[PBE] GeSi3 (P3m1), -3% biaxial strain in the (0001) plane (remark: without LO-TO splitting): highest phonon wavenumber at q = 0 (without LO–TO splitting) = 512 cm⁻¹ [measured: Si0.75Ge0.25 (diamond-type random alloy, Fd-3m): highest zone-centre phonon = 502 cm⁻¹ (film, 300 K, Raman scattering)]
[RPBE] AuZn2SbO4 (P2/m): formation enthalpy = -0.7 eV per atom
[PET-MAD-S 1.6 (machine-learned potential)] Ga2BP3 (Imm2), at 10 GPa: volume = 16 Å3/atom
[GFN1-xTB (tight binding)] MoSSe (P3m1), +0.5% biaxial strain in the (0001) plane (remark: doubtful: it relaxed to a cell whose proportions differ from the given one's by over 8%): elastic strain energy = 0.514 meV/atom, average in-plane stress (tensile positive) = 0.834 GPa
[PET-MAD-S 1.6 (machine-learned potential)] TaGe (P63/mmc): minimum optical phonon frequency ω_min at the Γ point (imaginary modes negative) = 15.74 cm⁻¹
[AM05] YScGaN3 (P3m1): average electron effective mass = 0.35 m₀
[PET-OMat-S (machine-learned potential)] orthorhombic MgSiN2 (Pna21), -1% uniaxial strain along [100]: elastic strain energy = 0.802 meV/atom, uniaxial tensile stress (negative in compression) = -2.358 GPa
[PBE] RuGe (Pm-3m): volume = 14 Å3/atom
[r2SCAN] KLaSn2O6 (P4/mmm): calculated VBM–CBM gap = 2.3 eV
[PBE] scandium aluminate (Cm): formation enthalpy = -3.2 eV per atom
[PBE] NiPd (Pm-3m), at 1.5 GPa: magnetic moment per atom = 0.5 Bohr magnetons per atom
[PBE0] Bi2PbSnO6 (Pmm2): calculated VBM–CBM gap = 2.5 eV
[r2SCAN+SOC] TaNbC2 (P-6m2): near-Fermi-level density of states (DOS, window half-width ≈ 0.2 eV) = 0.420 states/eV per atom, average electron speed at the Fermi level = 6.218 10⁵ m/s
[r2SCAN] MgNiZn8O10 (Cm): maximum local spin moment = 1.700 Bohr magnetons
[LDA] TaMoS3Se (P3m1): near-Fermi-level density of states (DOS, window half-width ≈ 0.2 eV) = 0.439 states/eV per atom
[LDA] Föppl-structure lithium peroxide, +1% uniaxial strain along [11-20]: calculated minimum direct band gap = 2.138 eV [measured: unstrained LiO (P63/mmc): optical gap = 3.0 eV (powder, 295 K, UV/Vis diffuse reflectance)]